Al4P2AsSb (Pmm2), +1.5% uniaxial strain along [100], other dimensions held | PBE0@PBE | computed smallest valence-to-conduction band gap at the same k-point 2.089 eV
orthorhombic CuGaSSe (#25) | HSE03 | computed smallest valence-to-conduction band gap at the same k-point 1.086 eV; vs experiment: CuGaSSe (I-42d): band gap = 2.08 eV (experimental value quoted from Samanta)
In2SeS (P-6m2), +1.5% biaxial strain in the (0001) plane | PBE0@PBE | computed smallest valence-to-conduction band gap at the same k-point 1.561 eV
rhombohedral AgLiTaNbO6 (#146) | HSE06@PBE | computed smallest valence-to-conduction band gap at the same k-point 4.592 eV